At the LDA level, a sheet of InGaSe2 (P63mc) (1 layer) shows a computed bandgap energy of 1.48 eV.
According to PBE, CdSn2O3 (C2/m) has a computed bandgap energy of 1.08 eV.
At the optB88-vdW level, orthorhombic CuZn2InSe4 (Fmm2) shows a computed bandgap energy of 0.30 eV.
According to HSE06@PBE, rhombohedral ZnCdP2O6 (R3) has a computed bandgap energy of 2.56 eV.
At the r2SCAN level, hexagonal TiMoN2 (P63/mmc) shows a computed bandgap energy of 0.00 eV.
At the LDA level, the (11-20) surface of SnGe3 (R3m) (4.2 Å film, hydrogen-capped) shows a computed bandgap energy of 1.66 eV.
According to HSE06, hexagonal LiY3S3Se2 (P-62m) has a computed bandgap energy of 3.14 eV.
According to PBEsol, the (1 1 0) surface plane of cubic calcium sulfate (CaSO4) (F-43m) (6.0 Å film) has a computed bandgap energy of 5.27 eV.
According to HSE06, the (11-20) hexagonal zinc telluride surface (P63mc) (6.5 Å film) has a computed bandgap energy of 2.85 eV. Experiment gives ZnTe (P63mc) an optical gap of 3.13 eV (nanostructure, 1.5 nm, (11-20) face, UV-Vis absorption).
According to GW (G₀W₀@PBE), tetragonal NaLiH2 (P4/mmm) has a computed bandgap energy of 5.77 eV.
At the HSE06@PBE level, the (100) surface of HfO2 (P42/nmc) (12.4 Å film) shows a computed bandgap energy of 5.22 eV. Experiment gives bulk HfO2 (amorphous) a band gap of 5.7 eV (electron energy loss spectroscopy).
According to PBEsol0, monoclinic Al4As2PSb (Pm) has a computed bandgap energy of 2.09 eV.
According to PBE0@PBE, the (1 0 0) cristobalite-type aluminum phosphate surface (I-4) (7.6 Å film) has a computed bandgap energy of 6.25 eV. In experiments on bulk AlPO4 (phase not stated), the optical gap is 8.1 eV.
According to HSEsol, the (10-10) surface plane of hexagonal diamond (carbon) (6.5 Å film, hydrogen-capped) has a computed bandgap energy of 3.11 eV. As measured, bulk C (diamond, Fd-3m) has a band gap of 5.6 eV.
According to HSE06, the (10-10) alpha-quartz silica surface (P3221) (11.4 Å film) (remark: doubtful: the cell's symmetry or starting geometry may have kept it from a lower structure) has a computed bandgap energy of 4.27 eV. Measurements on bulk SiO2 (quartz, P3121) find a band gap of 9.3 eV (single crystal, 298 K, indirect).
According to HSE06, monoclinic Cd3HgSe2S2 (Pm) has a computed bandgap energy of 0.96 eV.
According to PBEsol, the (0 1 0) monoclinic Sb4S3Te3 surface (Cm) (8.2 Å film) has a computed bandgap energy of 0.89 eV.
At the HSE06 level, a two-dimensional crystal of CrIBr2 shows a computed bandgap energy of 2.57 eV.
At the GW (G₀W₀@PBEsol) level, cubic Ba2SnTiO6 (Fm-3m) shows a computed bandgap energy of 4.36 eV.
According to PBE, orthorhombic La2Ni4Si3Ge (Amm2) has a computed bandgap energy of 0.00 eV.
According to PBEsol, the (10-10) surface of PbCdS2 (R-3m) (6.9 Å film) has a computed bandgap energy of 1.17 eV.
At the HSE06@PBE level, a sheet of α-MgCl2 (R-3m) (1 layer) shows a computed bandgap energy of 7.43 eV. When bulk MgCl2 (R-3m) is measured, the band gap is 7.5 eV (estimated from Cl K X-ray emission and absorption spectra).
At the PBEsol level, the (0 0 1) orthorhombic PtSn4 surface (Ccce) (9.6 Å film) shows a computed bandgap energy of 0.00 eV. When bulk PtSn4 (orthorhombic PtSn4 type, Ccce) is measured, the band gap is 0 eV (metallic, no gap).
At the PBE0@PBE level, a two-dimensional crystal of m-gallium telluride (2 layers) shows a computed bandgap energy of 2.42 eV. Measurements on GaTe (C2/m) find a band gap of 1.67 eV (nanostructure, 4 layers, room-temperature photoluminescence peak).
According to HSE06@PBE, vacancy-ordered double perovskite cesium hexachlorostannate has a computed bandgap energy of 4.03 eV. As measured, it has a band gap of 3.9 eV (vacancy-ordered double perovskite).
According to r2SCAN, the (0 1 0) orthorhombic ZrTiSi2 surface (Pmc21) (5.1 Å film) has a computed bandgap energy of 0.00 eV.
At the HSE06@PBE level, a sheet of Mo3SeS5 shows a computed bandgap energy of 2.14 eV.
According to HSE06, a two-dimensional crystal of rhombohedral BiScSTe2 (R3m) (1 layer) has a computed bandgap energy of 1.34 eV.
According to PBE+D3(BJ), a two-dimensional crystal of monoclinic Mo3S4Se2 (Cm) (2 layers) has a computed bandgap energy of 1.20 eV.
At the HSE06@PBE level, monoclinic NaLi3H8N4 (C2) shows a computed bandgap energy of 4.09 eV.
At the GW (G₀W₀@PBE) level, ferroelectric lithium niobate (R3c) shows a computed bandgap energy of 5.01 eV. Experimentally, it has a band gap of 3.76 eV (powder, diffuse reflectance).
According to HSE06@PBE, monoclinic germanium phosphide (GeP) (C2/m) has a computed bandgap energy of 0.73 eV. As measured, it has a band gap of 0.9 eV.